Simulation summary

[DFT (PBEsol)] cubic AlN [F4̄3m] (remark: without LO-TO splitting): top optical phonon = 648 cm⁻¹ [expt.: AlN (F-43m): highest zone-centre phonon = 646 cm⁻¹ (film, infrared spectroscopic ellipsometry)]
[DFT (PBEsol)] Pb₂HfO₄ [P4₂/mbc], lattice parameters set to Sn₂HfO₄ values (remark: without LO-TO splitting): top optical phonon = 649 cm⁻¹
[SOGGA] CoPd₃ [P4/mmm], (001) in-plane biaxial strain of +2% (remark: without LO-TO splitting): top optical phonon = 250 cm⁻¹
[DFT (PBEsol)] BaSrZnAl [R3m] (remark: without LO-TO splitting): top optical phonon = 251 cm⁻¹
[DFT (PBEsol)] MgZn₂STeSe [C2] (remark: without LO-TO splitting): top optical phonon = 333 cm⁻¹
[DFT (PBEsol)] LaAgOSe [P4/nmm], uniaxially strained by +2% along [001] (remark: without LO-TO splitting): top optical phonon = 430 cm⁻¹
[DFT (PBEsol)] HfSiO₄ [I4̄m2] (remark: without LO-TO splitting): top optical phonon = 1071 cm⁻¹ [expt.: HfSiO4 (I41/amd): highest zone-centre phonon = 1018 cm⁻¹ (Raman spectroscopy)]
[DFT (PBEsol)] Rb₂HfClBr₅ [I4mm] (remark: without LO-TO splitting): top optical phonon = 291 cm⁻¹
[PET-MAD-S 1.6+D3(BJ) (machine-learned potential)] HfSnS₂Se₂ [P3̄m1] (remark: without LO-TO splitting): top optical phonon = 359 cm⁻¹
[PET-OMAD-S (machine-learned potential)] Cd₂Mg₂SeTe₃ [R3m] (remark: without LO-TO splitting): top optical phonon = 271 cm⁻¹
[PET-OMat-S (machine-learned potential)] TiMoHfC₃ [P3m1] (remark: without LO-TO splitting): top optical phonon = 670 cm⁻¹
[MACE-MPA-0 (machine-learned potential)] BaMnSnSb [Cmcm] (remark: without LO-TO splitting): top optical phonon = 205 cm⁻¹
[DFT (PBEsol)] TiCu₂Al₃ [Pm] (remark: without LO-TO splitting): top optical phonon = 416 cm⁻¹
[DFT (r2SCAN)] Mo₃Co₃Al₂ [R32], under 4 GPa (remark: without LO-TO splitting): top optical phonon = 349 cm⁻¹
[DFT (PBEsol)] Y2PdGe [Amm2] (remark: without LO-TO splitting): top optical phonon = 197 cm⁻¹
[DFT (PBEsol)] MgHg₃SeTe₃ [R3m], lattice parameters set to MgCd₃SeTe₃ values (remark: without LO-TO splitting): top optical phonon = 237 cm⁻¹
[DFT (r2SCAN)] chalcopyrite AgAlS₂, under 1.5 GPa (remark: without LO-TO splitting): top optical phonon = 454 cm⁻¹
[DFT (r2SCAN)] matlockite-type BaFCl, [001]–[110] shear strain: +2.4% (remark: without LO-TO splitting): top optical phonon = 285 cm⁻¹
[BEEF-vdW] WMo2Cr [F-43m], -0.75% biaxial strain in the (001) plane (remark: without LO-TO splitting): top optical phonon = 262 cm⁻¹
[r2SCAN+D3(BJ)] SnH₃Cl [Cmc2₁], under 4 GPa (remark: without LO-TO splitting): top optical phonon = 2081 cm⁻¹
[DFT (PBEsol)] Y6BiO12 [R-3], -2.4% uniaxial strain along [0001], other dimensions held (remark: without LO-TO splitting): top optical phonon = 642 cm⁻¹
[DFT (PBEsol)] Cs2NaRhCl6 [Fm-3m] (remark: without LO-TO splitting): top optical phonon = 318 cm⁻¹
[r2SCAN+D3(BJ)] Ba4Hf3O10 [I4/mmm], at 8 GPa (remark: without LO-TO splitting): top optical phonon = 770 cm⁻¹
[PET-OMAD-S (machine-learned potential)] BaAu2Sn2 [I4/mmm] (remark: without LO-TO splitting): top optical phonon = 143 cm⁻¹